Simulation summary

Compound; Space group; Case; experimental value; Theory; Result
GaInIr₂; P4/mmm, no. 123; -; -; DFT (PBEsol); "electronic DOS in a window of about ±0.2 eV centered on the Fermi energy 0.312 states/eV per atom; avg. Fermi velocity vF 7.899 10⁵ m/s"
RbCsBr₂; P-6m2, no. 187; -; -; DFT (PBEsol); mean atomic volume 42.9 A^3/atom
AuZr₃; P4/mmm, no. 123; cell parameters taken from Nb₃Au; -; hybrid DFT (HSE06); "electronic DOS in a window of about ±0.2 eV centered on the Fermi energy 0.997 states/eV per atom; avg. Fermi velocity vF 3.596 10⁵ m/s"
Al₅RhTi; P4/mmm, no. 123; -; -; hybrid DFT (HSE06); "Hill-averaged shear modulus GH 72.95 GPa; Young's modulus E in the Hill approximation 183.2 GPa; elastic modulus C11 233.7 GPa; elastic modulus C12 58.47 GPa; elastic modulus C13 75.24 GPa; elastic modulus C33 239.0 GPa"
ZnS; P3m1, no. 156; -; ZnS (4-layer polytype, P63mc): volume 19.81 Å³/atom (diffraction); DFT (LDA); mean atomic volume 18.7 A^3/atom
Pt₂ZnSi₂; C2/m, no. 12; -; -; r²SCAN-L; electronic DOS in a window of about ±0.4 eV centered on the Fermi energy 0.276 states/eV per atom
SnSi7; P-4m2; +0.5% biaxial strain in the (001) plane; -; hybrid DFT (HSE06); calculated Eg^dir 0.917 eV
Al3InS6; R3; -; -; MS1; heat of formation -0.98 eV atom⁻¹
SnPtS4; P-3m1; +1.5% uniaxial strain along [1-100]; -; optB88-vdW; calculated energy gap 0.66 eV
Lu₂Ba₃Se₆; I4/mmm, no. 139; -; -; r²SCAN-L; mean atomic volume 32.9 A^3/atom
orthorhombic CaCl₂; Pnnm, no. 58; -; volume 28.09 Å³/atom (diffraction); DFT (LDA); mean atomic volume 25.6 A^3/atom
Al₂SSe₂; Imm2, no. 44; -; -; rMGGAC; electron effective mass m* 0.39 mₑ
Al₃CuRh₂; P4/mmm, no. 123; -; -; DFT (r2SCAN); mean atomic volume 13.1 A^3/atom
MoAs₂; C2/m, no. 12; +4.5% uniaxial deformation along [001], cell otherwise fixed; -; DFT (LDA); electronic DOS in a window of about ±0.2 eV centered on the Fermi energy 0.364 states/eV per atom
CrV₂Nb₃; Cmmm, no. 65; under biaxial strain of +1.2% in the (001) plane; -; hybrid DFT (HSE06); "electronic DOS in a window of about ±0.2 eV centered on the Fermi energy 0.863 states/eV per atom; strain energy 3.770 meV atom⁻¹; average in-plane normal stress (+ tensile, − compressive) 3.074 GPa"
Ga₄PSb₃; Cm, no. 8; under biaxial strain of -0.8% in the (001) plane; -; DFT (PBEsol); lowest optical phonon frequency at Γ (imaginary shown as negative) 34.87 cm-1